With PET-MAD-S 1.6 (machine-learned potential), we obtain for rhombohedral Ca2 Cu1 Zn3 in R3̄m a compression modulus of 55 GPa.
Calculations on tetragonal As2 Ba1 Nb1 Rh1 in I4̄m2 with MACE-MPA-0 (machine-learned potential) yield an average volume per atom of 23.4 Å3/atom.
Calculations on tetragonal Al1 Pd2 Y1 in P4/mmm with PBEsol yield a frequency of the lowest Γ-point optical mode (negative values denote imaginary frequencies) of 98.56 cm^-1.
Calculations on orthorhombic Al6 Nb2 Pt3 Ta1 in Cmmm with PET-OMat-S (machine-learned potential) yield an elastic-constant Debye temperature T_D of 323.4 K.
With PET-OMat-S (machine-learned potential), we obtain for orthorhombic Cd1 Cu2 S2 Se2 Ti1 in Fmm2 a frequency of the lowest Γ-point optical mode (negative values denote imaginary frequencies) of 53.45 cm^-1.
With PET-OMAD-S (machine-learned potential), we obtain for Zr2S in P-3m1 an average volume per atom of 19.6 Å3/atom.
Calculations on tetragonal Ge1 La4 P1 in P4/mmm with PBEsol yield an intrinsic resistivity at 300 K of 39.4 uOhm cm.
With r2SCAN, we obtain for PbGe in Pmma (on the lattice of SnGe) a calculated band-gap energy of 0.00 eV.
Measurements on AlN (F-43m) find a highest zone-centre phonon of 646 cm⁻¹ (film, infrared spectroscopic ellipsometry). With PBEsol, we obtain for AlN in R3m (at 5 GPa) (remark: without LO-TO splitting) a highest-frequency Γ mode without LO–TO splitting of 866 cm^-1.
With CHGNet 0.3.0 (machine-learned potential), we obtain for orthorhombic In2 Rh1 Y1 in Cmcm (+0.8% equibiaxial strain in (100)) an average volume per atom of 22.3 Å3/atom.
Calculations on cubic As1 Ba1 O3 in Fm3̄m with HSE06 yield a m_e* of 0.26 m0.
Calculations on KIrS2 in P63/mmc with PET-OMAD-S (machine-learned potential) yield a formation energy per atom of -0.78 eV per atom.
With r2SCAN, we obtain for rhombohedral Co1 F6 Ir1 in R3̄ (P = 3 GPa) a unit-cell parameter a of 4.849 Å, a lattice parameter c of 13.59 Å, a ρ of 6.576 g cm⁻³ and an average nearest-neighbor distance ⟨d_NN⟩ of 1.955 Å.
With HSE06, we obtain for Mg5ZnO6 in P-3m1 (+2.25% biaxial strain in the (0001) plane, other dimensions held) a calculated E_g^dir of 5.059 eV.
Calculations on orthorhombic Al5 Ta1 Ti2 in Pmmm with r2SCAN+rVV10 yield an average volume per atom of 15.8 Å3/atom.
Calculations on orthorhombic Mg1 Rh2 Y2 in Immm (P = 6 GPa) with r2SCAN (remark: without LO-TO splitting) yield a highest-frequency Γ mode without LO–TO splitting of 346 cm^-1.
With SevenNet-l3i5 (machine-learned potential), we obtain for tetragonal Al5 Ru1 in I4/mcm a C44 of 31.79 GPa, a polycrystalline Poisson's ratio ν (Hill average) of 0.374, a longitudinal sound velocity v_l (polycrystalline) of 6.064 km s⁻¹, an isotropic aggregate V_S of 2.719 km s⁻¹ and an elastic-constant Debye temperature T_D of 356.7 K.
With PBEsol, we obtain for rhombohedral Ba1 Ru2 Sn1 in R3̄m a compression modulus of 81 GPa.
With vdW-DF2, we obtain for tetragonal Pd1 Pt1 Ti1 in P4/nmm a formation energy per atom of -0.77 eV per atom.
Calculations on monoclinic S1 Sb2 Se1 Te1 in Cc with vdW-DF3-opt1 yield an average volume per atom of 29.1 Å3/atom.
With HSE06, we obtain for orthorhombic Au1 Ir1 Mn1 Pt1 in Pmmm (remark: not the ground state) a calculated band-gap energy of 0.00 eV.
Calculations on tetragonal Co3 Cu1 Ni2 in P4/mmm (cell parameters taken from PtNi₂Co₃) with PBEsol+SOC yield a magnetization M of 1.09 Bohr magnetons per atom.
Calculations on trigonal Al4 As3 B2 N3 in P3m1 with PBEsol yield a near-Fermi-level density of states (DOS, window half-width ≈ 0.4 eV) of 0.187 states/eV per atom.
Calculations on orthorhombic S4 Si1 Sr2 in Ama2 with HSE06 yield an average volume per atom of 25.4 Å3/atom.